Computed values

AgYO2 (P6_3/mmc); DFT (PBEsol); second-order elastic constant C33 268.4 GPa; second-order elastic constant C44 9.98 GPa; Poisson's ratio (Hill) 0.379
AlNbTiC (P-6m2); DFT (PBEsol); second-order elastic constant C33 289.7 GPa; second-order elastic constant C44 132.0 GPa; Poisson's ratio (Hill) 0.212; longitudinal wave velocity of the polycrystalline aggregate 7.843 km/s; polycrystalline shear wave velocity 4.742 km/s; Θ_D (elastic) 648.9 K
NbTiHfN3 (I4mm); DFT (PBEsol); second-order elastic constant C33 551.1 GPa; second-order elastic constant C44 116.0 GPa; direction-averaged ω_p 7.421 eV; Drude ħω_p (ab-plane component) 8.807 eV; Drude ħω_p (c-axis component) 3.176 eV; mean ρ_0 × λ over crystal directions 7.159 10⁻¹⁶ Ω m²
KO (dipotassium peroxide) (P6_3/mmc); DFT (PBEsol); second-order elastic constant C33 31.62 GPa; second-order elastic constant C44 18.54 GPa; Poisson's ratio (Hill) 0.281; longitudinal wave velocity of the polycrystalline aggregate 4.541 km/s; polycrystalline shear wave velocity 2.506 km/s; Θ_D (elastic) 319.1 K
wurtzite BeO (P63mc); DFT (PBEsol); second-order elastic constant C33 476.3 GPa; second-order elastic constant C44 137.0 GPa; Poisson's ratio (Hill) 0.215; longitudinal wave velocity of the polycrystalline aggregate 11.86 km/s; polycrystalline shear wave velocity 7.146 km/s; Θ_D (elastic) 1237 K [observed: C33 491.6 GPa (single crystal, 300 K), C44 152 GPa (wurtzite (bromellite), measured values adjusted to 0 K), Poisson's ratio 0.26 (ceramic, 99.5% BeO), longitudinal speed of sound 12.15 km/s (298 K), transverse speed of sound 7.411 km/s (wurtzite, 298 K, Hill average from single-crystal constants, ultrasonic pulse), Debye temperature 1173 K (approximate)]
wurtzite cadmium monosulfide; DFT (PBEsol); second-order elastic constant C33 94.35 GPa; second-order elastic constant C44 14.93 GPa; Poisson's ratio (Hill) 0.371; longitudinal wave velocity of the polycrystalline aggregate 4.172 km/s; polycrystalline shear wave velocity 1.887 km/s; Θ_D (elastic) 217.1 K [observed: C33 91.83 GPa (wurtzite, single crystal, 300 K, adiabatic), C44 14.9 GPa (hexagonal, single crystal, 298 K), Poisson's ratio 0.38 (hexagonal, 293 K, polycrystal average from single-crystal data), longitudinal speed of sound 4.24 km/s (wurtzite), transverse speed of sound 1800 m/s (hexagonal, point group 6mm, single crystal, shear mode), Debye temperature 219 K]
tetragonal lead(II) titanate, P = 5 GPa; DFT (PBEsol); second-order elastic constant C33 154.1 GPa; second-order elastic constant C44 64.86 GPa; Poisson's ratio (Hill) 0.293; longitudinal wave velocity of the polycrystalline aggregate 5.429 km/s; polycrystalline shear wave velocity 2.937 km/s; Θ_D (elastic) 427.1 K [observed: PbTiO3 (perovskite, P4mm) at ambient pressure: C44 65 GPa (300 K, Brillouin scattering); PbTiO3 (tetragonal perovskite, P4mm) at ambient pressure: Poisson's ratio 0.2; PbTiO3 (tetragonal, P4mm) at ambient pressure: C33 66 GPa; PbTiO3 (P4mm) at ambient pressure: Debye temperature 337 K (polycrystal, calorimetric, specific heat)]
alpha-germanium(II) telluride; DFT (PBEsol); second-order elastic constant C33 57.21 GPa; second-order elastic constant C44 40.97 GPa; Poisson's ratio (Hill) 0.200; longitudinal wave velocity of the polycrystalline aggregate 3.733 km/s; polycrystalline shear wave velocity 2.286 km/s; Θ_D (elastic) 253.2 K [observed: Poisson's ratio 0.27 (resonant ultrasound spectroscopy at room temperature), longitudinal speed of sound 2.98 km/s (polycrystal, 300 K, resonant ultrasound), transverse speed of sound 1.959 km/s (rhombohedral, ceramic, 300 K, ultrasonic flaw detector), Debye temperature 166 K (calorimetric, from liquid-helium-range heat capacity)]
HfZr2C (P6_3/mmc); DFT (PBEsol); second-order elastic constant C33 212.6 GPa; second-order elastic constant C44 59.93 GPa; Poisson's ratio (Hill) 0.252; longitudinal wave velocity of the polycrystalline aggregate 5.189 km/s; polycrystalline shear wave velocity 2.987 km/s; Θ_D (elastic) 377.6 K
RuIr (P4/mmm), on the lattice of NbIr; r2SCAN meta-GGA; second-order elastic constant C33 369.3 GPa; second-order elastic constant C44 178.8 GPa; direction-averaged ω_p 8.939 eV; Drude ħω_p (ab-plane component) 9.083 eV; Drude ħω_p (c-axis component) 8.645 eV; mean ρ_0 × λ over crystal directions 4.229 10⁻¹⁶ Ω m²
CdMgTe2 (P3m1); DFT (PBEsol); second-order elastic constant C33 62.84 GPa; second-order elastic constant C44 10.49 GPa; Poisson's ratio (Hill) 0.357; longitudinal wave velocity of the polycrystalline aggregate 3.386 km/s; polycrystalline shear wave velocity 1.599 km/s; Θ_D (elastic) 165.6 K
InAlO3 (R3m); DFT (PBE); second-order elastic constant C33 303.9 GPa; second-order elastic constant C44 101.7 GPa; Poisson's ratio (Hill) 0.296; longitudinal wave velocity of the polycrystalline aggregate 7.289 km/s; polycrystalline shear wave velocity 3.921 km/s; Θ_D (elastic) 581.9 K